HSE06 hybrid DFT predicts that Ga₄VO₈ (space group C2/m) has a computed band gap of 3.2 eV.
r²SCAN+U gives spinel CoCr₂O₄ a computed band gap of 2.7 eV. Experimentally, it has a band gap of 2.5 eV (single crystal, 10 K, optical conductivity onset from reflectivity).
r2SCAN meta-GGA gives BaMo₂O₇ (space group P-1) (nonmagnetic calculation) a computed band gap of 2.4 eV.
r2SCAN meta-GGA gives Zr3Nb2Sn2As (space group P4/mmm) a computed band gap of 0.0 eV.
HSE06 hybrid DFT gives CsRbAu₂ (space group I4₁/acd) a computed band gap of 1.1 eV.
HSE06 hybrid DFT predicts that AlB₃C₃ (space group Pnma) has a computed band gap of 2.1 eV.
r²SCAN+rVV10 gives CoAgAs (space group I4/mmm) a computed band gap of 0.0 eV.
r2SCAN meta-GGA predicts that Ni₂TeO₆ (space group P312) has a computed band gap of 1.0 eV.
DD-r²SCANH with spin-orbit coupling predicts that TeO₃ (space group Fddd) has a computed band gap of 5.4 eV. In experiments on TeO3 (VF3-type rhombohedral (phase I, beta-TeO3), R-3c), the band gap is 3.25 eV (powder).
HSE06 with spin-orbit coupling gives KAuTe (space group P6₃/mmc) a computed band gap of 0.0 eV.
revTPSS gives TaNiB (space group Cmcm) a computed band gap of 0.0 eV.
r2SCAN meta-GGA gives TaNbSi2N6 (space group C2/c) a computed band gap of 1.9 eV.
HSE06 hybrid DFT gives Fe₂CH₄S₃ (space group Cmcm) a computed band gap of 1.8 eV.
HSE06 hybrid DFT predicts that Pb₅TiO₈ (space group Cccm) has a computed band gap of 2.4 eV.
r2SCAN meta-GGA gives KBaAlO₃ (space group Cc) a computed band gap of 3.8 eV.
HSE06 hybrid DFT predicts that GeSi (space group R-3m) has a computed band gap of 1.0 eV. As measured, Si0.5Ge0.5 (alloy, amorphous) has an optical gap of 1.43 eV (film, hydrogenated a-Si,Ge:H, about 50 at.% Ge, magnetron sputtered, Tauc plot).
HSE06 hybrid DFT predicts that Cr₆Se₂S₇ (space group Cc) has a computed band gap of 0.0 eV.
r2SCAN meta-GGA predicts that Ti₃Ni₈Zn₅ (space group Pm-3m) has a computed band gap of 0.0 eV.
r²SCAN+U predicts that ZnNiZrO₅ (space group Cc) has a computed band gap of 1.0 eV.
GW (G0W0 from HSE06) predicts that Cs₈MoAs₁₄O₄ (space group C2) (start: HSE06) has a computed band gap of 2.9 eV.
HSE06 hybrid DFT gives LiBe4BN4 (space group R-3m) a computed band gap of 3.3 eV.
HSE06 hybrid DFT predicts that Al₄(P₂S₆)₃ (space group C2) has a computed band gap of 3.2 eV.
r2SCAN meta-GGA gives BaLa₂MoO₆ (space group P2₁) a computed band gap of 0.5 eV.
r2SCAN meta-GGA gives Cu₄ZrO₄ (space group P-1) a computed band gap of 0.7 eV.